compound, space group, theory, remark, result, experiment
B₄Os₃Pa₂Ru₃, P6/mmm, r²SCAN, -, E_f -0.5 eV/atom, -
alpha-alumina, R3̄c, an optimally tuned hybrid, -, theoretical band gap 9.8 eV, "band gap 8.8 eV (α, 300 K)"
calcite-type iron borate, -, a study of an altermagnet's splitting in HSE06 (with r²SCAN+U's k-mesh correction), -, mean AM spin splitting at the HSE06 level 0.068 eV, -
Cl₃NaV, Pnma, r²SCAN+U, -, E_f -1.8 eV/atom, -
Li₂MnF₆ (lithium hexafluoromanganate(IV)), P6₂22, r²SCAN, the magnetic order is undecided, site magnetic moment (max.) 2.42 Bohr magnetons; magnetization 0.16 T, -
F₄Rb₂RuS, P4/mmm, r²SCAN+rVV10, -, E_f -2.1 eV/atom, -
BaRh₂Sb₂, P4/nmm, r²SCAN+rVV10, -, magnetic moment per atom 0.1 μ_B/atom, -
O₅Ra₃Si, I4/mcm, r²SCAN, -, density 8.01 g/cm^3; decomposition energy ΔEd (compound minus competing phases) -3 meV per atom; cohesion energy 5.61 eV/atom, -
Ir₂LaSi₆U, P4mm, GGA-PBE, -, site magnetic moment (max.) 2.10 Bohr magnetons; magnetization 0.16 T; unsigned degree of spin polarisation at EF 55 %; energy by which FM order is favored over the best competing order 3 meV per magnetic atom, -
ClH₄P, F4̄3m, r²SCAN+D4, -, average volume per atom 15 Å^3/atom, -
KCrO2, P63/mmc, r²SCAN+U, -, E_f -2.1 eV/atom, -
LiMnSe₂, I4̄2d, r²SCAN, -, E_f -0.9 eV/atom, -
Hf2Ir2SnTe, I-42d, GGA-PBE, -, density 12.79 g/cm^3; decomposition energy ΔEd (compound minus competing phases) -42 meV per atom; cohesion energy 6.31 eV/atom, -
CrCs₂O₄Rb, Pmmn, r²SCAN+U, -, average volume per atom 22 Å^3/atom, -
Co₂GaY₂, Immm, r²SCAN, -, "FM stabilisation energy with both spin configurations on a common structure 58.2 meV per magnetic atom; Δ(E_AFM − EFM) per +1% volumetric strain 1.61 meV per magnetic atom; relative volume difference between parallel and antiparallel spin alignments (parallel minus antiparallel) 0.63 %; ratio of magnetic moment magnitudes, parallel to antiparallel spin order 1.11", -
Ag₃BaPt₂, P6/mmm, r²SCAN, -, bulk modulus 95 GPa, -
CoOF (cobalt oxyfluoride), Cm, r²SCAN+U+rVV10, -, E_f -1.4 eV/atom, -
Li₅O₈V₃, C2, r²SCAN, -, theoretical band gap 0.4 eV, -
LaMgBeH7, P1, QSGW, -, theoretical band gap 5.3 eV, -
Ni₂SnZr₂, P4₂/mnm, r²SCAN, -, average volume per atom 17 Å^3/atom, Ni2SnZr2 (P4/mbm): volume 17.05 Å³/atom (diffraction)
NbO₂ (niobium dioxide), P2₁/c, GGA-PBE, -, bulk modulus 227 GPa, "NbO2 (distorted rutile (alpha), I41/a): bulk modulus 230 GPa (powder, equation of state from x-ray diffraction)"
Al₂BeMnO₆, P1̄, r²SCAN, -, magnetic moment per atom 0.0 μ_B/atom, -
Li9Sn2Si, P3m1, r²SCAN, -, magnetic moment per atom 0.0 μ_B/atom, -
N₃Pa₂V, Immm, r²SCAN, -, density 11.47 g/cm^3; decomposition energy ΔEd (compound minus competing phases) 42 meV per atom; cohesion energy 6.94 eV/atom; N(EF) 0.32 per eV per atom, -
AlB₄Cr₃, Pmmm, GGA-PBE, -, average volume per atom 9 Å^3/atom, volume 8.83 Å³/atom (diffraction)
Cs₂F₆Pb, P3̄m1, r²SCAN with spin-orbit coupling, -, valence-band-edge spin splitting calculated with r²SCAN 0.000 meV; Rashba spin-orbit coupling strength at the top of the valence band in r2SCAN 0.00 eV Å; conduction-band-edge spin splitting calculated with r²SCAN 0.000 meV; r2SCAN Rashba coefficient αR at the CBM 0.00 eV Å; valley splitting at the valence band maximum (r2SCAN) 0.000 meV, -
K₂Li₂O₄Pb, C2/m, r²SCAN, -, magnetic moment per atom 0.0 μ_B/atom, -
Cl₆O₇Ti₅, C2, r²SCAN, -, average volume per atom 28 Å^3/atom, -
Rh₃Sr₄, I4̄3d, r²SCAN, -, E_f 0.0 eV/atom, -
In₃O₁₂Sc₃Te, R3, r²SCAN, -, magnetic moment per atom 0.0 μ_B/atom, -
B₆BaNi₁₂, R3̄m, GGA-PBE, -, E_f -0.3 eV/atom, -
B₆Ba₂MgO₁₂, R3̄m, r²SCAN, -, magnetic moment per atom 0.0 μ_B/atom, -